DFT results

## Sr2P2O2S3 (space group C2/m)
DD-r2SCANH+SOC results
computed smallest valence-to-conduction band gap at the same k-point: 1.885 eV

## Sr₂SSe (space group P4/mmm), (110) plane strained biaxially by -2.25%
HSE06 results
computed smallest valence-to-conduction band gap at the same k-point: 3.151 eV

## CsRbThBaS₄ (space group P2/m), lattice parameters set to CsRbThPbS₄ values
HSE06 results
computed smallest valence-to-conduction band gap at the same k-point: 3.006 eV

## thortveitite-type scandium pyrosilicate, (001) plane strained biaxially by +2.4%
MS1 results
computed smallest valence-to-conduction band gap at the same k-point: 5.053 eV

## lanthanum gallium oxide (LaGaO₃) (space group P6₃/mmc)
AM05 results
computed smallest valence-to-conduction band gap at the same k-point: 2.765 eV
lab value: LaGaO3 (Pnma): band gap = 4.4 eV

## Ga3AlAs4 (space group R3m)
PBEsol results
computed smallest valence-to-conduction band gap at the same k-point: 0.636 eV
lab value: Ga0.75Al0.25As (alloy, F-43m): band gap = 1.81 eV (film, 300 K, direct, reflectivity)

## NaGaO2 (space group I-42d)
r2SCAN+rVV10 results
computed smallest valence-to-conduction band gap at the same k-point: 3.362 eV

## AgCuZnSiS₄ (space group I4̄)
HSE03+SOC results
computed smallest valence-to-conduction band gap at the same k-point: 2.140 eV
directionally averaged hole effective mass (harmonic mean): 0.658 m₀
Voigt–Reuss–Hill shear modulus: 28.23 GPa
isotropic Young's modulus in the Voigt–Reuss–Hill (VRH) scheme: 74.85 GPa
C11: 97.09 GPa
C12: 60.26 GPa

## Si₃Ge₃N₈ (space group R3̄m)
HSE06 results
computed smallest valence-to-conduction band gap at the same k-point: 3.028 eV

## Ba₃La₄Se₉ (space group R3)
LC-ωPBE results
computed smallest valence-to-conduction band gap at the same k-point: 7.685 eV

## Cd₂HgZnSe₄ (space group R3m)
r2SCANh results
computed smallest valence-to-conduction band gap at the same k-point: 1.017 eV

## GaAl₂P₃ (space group I4̄m2), (001) plane strained biaxially by -2%
DD-r2SCANH results
computed smallest valence-to-conduction band gap at the same k-point: 2.854 eV

## YBiO4 (space group P2/c)
r2SCAN0 results
computed smallest valence-to-conduction band gap at the same k-point: 3.224 eV

## wurtzite indium monoarsenide, uniaxially strained by -1% along [112̄0]
HISS results
computed smallest valence-to-conduction band gap at the same k-point: 0.842 eV
strain energy per atom: 0.793 meV atom⁻¹
uniaxial stress (tension positive): -0.925 GPa
lab value: InAs (wurtzite, P63mc): band gap = 0.48 eV (nanostructure, 10 K, polarized photocurrent spectroscopy)

## Cs₂PdS₂ (space group Immm)
HSE06 results
computed smallest valence-to-conduction band gap at the same k-point: 2.632 eV

## Ac₃O₄Br (space group P4/mmm)
HISS results
computed smallest valence-to-conduction band gap at the same k-point: 4.329 eV

## Ba₅SSe₄ (space group Immm)
DD-RSH-CAM results
computed smallest valence-to-conduction band gap at the same k-point: 3.542 eV

## SrGa₂Se₂Te₂ (space group Cccm), lattice parameters set to BaGa₂Se₂Te₂ values
PBEsol results
computed smallest valence-to-conduction band gap at the same k-point: 1.069 eV

## Ba₂RhNbO₆ (space group Fm3̄m)
WC results
computed smallest valence-to-conduction band gap at the same k-point: 0.897 eV

## CdHg2Zn2Se5 (space group R3m), +1.2% biaxial strain in the (0001) plane
r2SCAN+D4 results
computed smallest valence-to-conduction band gap at the same k-point: 0.322 eV

## Ba₂Cd₂O₂SeTe (space group P3m1), lattice parameters set to Ba₂Zn₂O₂SeTe values
HISS results
computed smallest valence-to-conduction band gap at the same k-point: 2.239 eV

## BaAg₂SiS₃Se (space group P1)
PBEsol results
computed smallest valence-to-conduction band gap at the same k-point: 0.898 eV

## Al₃P₂Sb (space group I4̄m2), under biaxial strain of +2% in the (001) plane, other dimensions fixed
r²SCAN results
computed smallest valence-to-conduction band gap at the same k-point: 1.507 eV

## BaGaBO3F2 (space group P63/m), on the lattice of BaAlBO3F2
HSE03 results
computed smallest valence-to-conduction band gap at the same k-point: 7.433 eV

## Ga₃AlPAs₃ (space group P3m1)
HSE06 results
computed smallest valence-to-conduction band gap at the same k-point: 1.630 eV

## BaCaBiTaO₆ (space group Cm), lattice parameters set to BaSrBiTaO₆ values
evGW0@PBEsol results
computed smallest valence-to-conduction band gap at the same k-point: 4.159 eV

## In4Se5S (space group Cm), +1.2% uniaxial strain along [010]
r2SCANh results
computed smallest valence-to-conduction band gap at the same k-point: 1.432 eV

## KTaP₂ (space group I4̄2d)
HISS results
computed smallest valence-to-conduction band gap at the same k-point: 1.419 eV

## Ga₃AsSb₂ (space group Imm2)
HSE06 results
computed smallest valence-to-conduction band gap at the same k-point: 0.757 eV

## MgCd₃Hg₂S₆ (space group P3m1), uniaxially strained by +1.6% along [112̄0]
PBEsol results
computed smallest valence-to-conduction band gap at the same k-point: 0.374 eV

## SnHf2SiO8 (space group Cmmm), on the lattice of SnGe2SiO8
AM05 results
computed smallest valence-to-conduction band gap at the same k-point: 2.371 eV

## MgGa₂SnN₄ (space group I4̄2m)
HSE06 results
computed smallest valence-to-conduction band gap at the same k-point: 2.406 eV